Computed values

YCd₄SbS₄ (P4/mmm, #123) was studied in PBE, where its energy of formation equals -0.64 eV/atom.

AlInB₄N₃P₃ (Cm, #8) was studied in PBEsol, where its energy of formation equals -0.26 eV/atom.

ordered ZnSn₀.₅Si₀.₂₅Ge₀.₂₅N₂ (P1, #1) was studied in PET-MAD-S 1.6+D3(BJ) (machine-learned potential), where its energy of formation equals -0.45 eV/atom.

GeBi2Se4 (R3m) was studied in r2SCAN+rVV10, where its energy of formation equals -0.33 eV/atom.

MnFe3 (Cmmm) was studied in PBE, where its energy of formation equals 0.04 eV/atom.

Within PBEsol, AuAgI2 (R3m) is found to have an energy of formation of -0.19 eV/atom.

ordered W₀.₇₅Mo₀.₂₅Te₀.₂₅Se₁.₇₅ (Pm, #6) was studied in PBE+D3(BJ), where its energy of formation equals -0.44 eV/atom.

SrGaAl (P6̄m2, #187) was studied in PET-MAD-S 1.6 (machine-learned potential), where its energy of formation equals -0.47 eV/atom.

Within BLYP, ordered V₂CoNiSi₁.₅Ge₀.₅ (Fmm2, #42) (remark: doubtful: it includes the strain energy of another functional's geometry) is found to have an energy of formation of -0.33 eV/atom.

A 2D sheet of ordered PbTe₀.₅Se₀.₅ was studied in PET-OMAD-S (machine-learned potential), where its energy of formation equals -0.33 eV/atom.

Hf₅ZrTiN₇ (R3m, #160) was studied in LDA (remark: doubtful: it includes the strain energy of another functional's geometry), where its energy of formation equals -2.38 eV/atom.

LaLuO₃ (P2₁/m, #11) was studied in MACE-MPA-0 (machine-learned potential), where its energy of formation equals -3.65 eV/atom.

Sc₂Al (P6₃/mmc, #194) was studied in MACE-MPA-0 (machine-learned potential), where its energy of formation equals -0.35 eV/atom.

Cs3Rb3Au2Ge8 (Pmm2) was studied in PW91 (remark: doubtful: it includes the strain energy of another functional's geometry), where its energy of formation equals -0.28 eV/atom.

A 2D sheet of InBiPCl (R3m, #160) (1 layer thick) was studied in SevenNet-l3i5+D3(BJ) (machine-learned potential), where its energy of formation equals -0.28 eV/atom.

Within LAK, ordered W₀.₅Mo₀.₅O₃ (Pmc2₁, #26) (remark: doubtful: it includes the strain energy of another functional's geometry) is found to have an energy of formation of -2.25 eV/atom.

Within PBEsol, PtS2 (Pnnm) is found to have an energy of formation of -0.23 eV/atom. In experiments on PtS2 (P-3m1), the formation enthalpy is -26.64 kcal/mol (298 K).

TaCo₂Al (P4/mmm, #123) was studied in PBE (remark: doubtful: it includes the strain energy of another functional's geometry), where its energy of formation equals -0.35 eV/atom.

ordered InSe₀.₅S₀.₅ (P3̄m1, #164) was studied in LDA, where its energy of formation equals -0.57 eV/atom.

Nb₂Se₈I (I422, #97) was studied in r²SCAN (remark: doubtful: it includes the strain energy of another functional's geometry), where its energy of formation equals -0.65 eV/atom.

Within PBEsol, ordered Ta₀.₅Nb₀.₅C (R3̄m, #166) is found to have an energy of formation of -0.67 eV/atom.

Within PBE, ordered Sc₀.₅In₀.₅N (Pmmn, #59) is found to have an energy of formation of -0.76 eV/atom.

Within r²SCAN, TaNb₂P₃ (C2, #5) is found to have an energy of formation of -1.08 eV/atom.

BiSbTe₃ (R3m, #160) was studied in PET-MAD-S 1.6+D3(BJ) (machine-learned potential), where its energy of formation equals -0.22 eV/atom.

Within PBEsol, HfZr₅N₆ (C2/m, #12) is found to have an energy of formation of -1.98 eV/atom.

KNaZn2F6 (Fm-3m) was studied in LDA (remark: doubtful: it includes the strain energy of another functional's geometry), where its energy of formation equals -2.64 eV/atom.

Zr₁₀CuAuSn₆ (P3̄1m, #162) was studied in r2SCAN+rVV10+SOC, where its energy of formation equals -0.67 eV/atom.

Within PBE, α-LiAlO2 (R-3m) is found to have an energy of formation of -2.70 eV/atom. Measurements on LiAlO2 (phase not stated) find a formation enthalpy of -1190 kJ/mol, or -3.083 eV/atom (298 K).

La₃In₄Ge (I4/mcm, #140) was studied in PBEsol, where its energy of formation equals -0.64 eV/atom.

Within r²SCAN, HfSnS₂Se₂ (Pm, #6) (remark: doubtful: it includes the strain energy of another functional's geometry) is found to have an energy of formation of -1.01 eV/atom.

Sb₃As₅O₁₂ (P1, #1) was studied in PBE+D3(BJ), where its energy of formation equals -1.19 eV/atom.

Within PBE, chalcopyrite CuInS₂ (remark: doubtful: it includes the strain energy of another functional's geometry) is found to have an energy of formation of -0.50 eV/atom. As measured, it has a formation enthalpy of -222 kJ/mol (give or take 0.034, from 902 to 1,110 K, by Knudsen-cell mass spectrometry).